Within DFT-LDA, tetragonal Pb₂SnS₂Se (I4/mmm, No. 139) is found to have an atomic volume of 24.8 Å3/atom.
Within DFT (PBEsol), trigonal GaAlAs₂ (P3m1, No. 156) (at a pressure of 2 GPa) (remark: without LO-TO splitting) is found to have a highest Γ-point phonon frequency of 366 cm-1.
Within DFT (PBEsol), tetragonal Sn₃Si₅ (P4̄m2, No. 115) (remark: doubtful: the gap is so narrow that the bands may be crossed or inverted) is found to have a calculated band gap of 0.10 eV.
cubic TiWCuNi (F4̄3m, No. 216) was studied in DFT (PBEsol) (remark: without LO-TO splitting), where its highest Γ-point phonon frequency equals 224 cm-1.
cubic CaF₂ (Fm3̄m, No. 225) (biaxially strained by +2% in the (111) plane) was studied in PBE+D3, where its atomic volume equals 14.2 Å3/atom. In experiments on unstrained CaF2 (Fm-3m), the volume is 13.58 Å³/atom (diffraction).
rock-salt LuS (Fm3̄m, No. 225) was studied in DFT (PBE), where its ΔHf equals -1.81 eV/atom. Measurements on it find a formation enthalpy of -416.6 kJ/mol (powder, 298 K, Knudsen effusion mass spectrometry with Gibbs-Duhem integration).
alpha-LiAlO₂ (ε = -4.5% along [0001], all other strain components zero) was studied in rigid-ion Morse (force field), where its softest optical mode frequency at q = 0 (negative if unstable) equals 355.7 cm-1.
Within B3LYP, SnSi5 (I-4m2) (+3% biaxial strain in the (001) plane, other dimensions held) is found to have a calculated minimum vertical band gap of 1.558 eV.
Within GLLB-SC, ferroelectric NaNO₂ (biaxially strained by +1% in the (010) plane) is found to have an electron effective mass of 2.22 m₀.
trigonal WMoBSi (P3m1, No. 156) was studied in r2SCAN meta-GGA, where its density of states N(E) averaged over approximately EF ± 0.2 eV equals 0.650 states/eV per atom, its average Fermi velocity equals 3.643 10⁵ m/s, its polarization-averaged intraband plasma energy equals 4.835 eV, its in-plane Drude plasma frequency equals 4.524 eV, its intraband plasma frequency ωp (E ∥ c) equals 5.403 eV and its product of resistivity and electron mean free path, averaged over directions equals 9.504 10⁻¹⁶ Ω m².
chalcopyrite AgAlS₂ was studied in DFT (PBEsol), where its GH equals 21.17 GPa, its Young's modulus (Voigt–Reuss–Hill average) equals 58.02 GPa, its C11 equals 95.50 GPa, its C12 equals 66.20 GPa, its C13 equals 65.10 GPa and its C33 equals 88.61 GPa.
Within HSE06 hybrid DFT, calcite-type CdCO₃ (uniaxial strain ∥ [0001]: +0.75%) is found to have a calculated band gap of 4.77 eV.